InI in Cmcm, at 3 GPa / DFT-r2SCAN / volume: 33 Å³/atom; vs observed: InI (Cmcm) at ambient pressure: volume 37.20 Å³/atom (diffraction)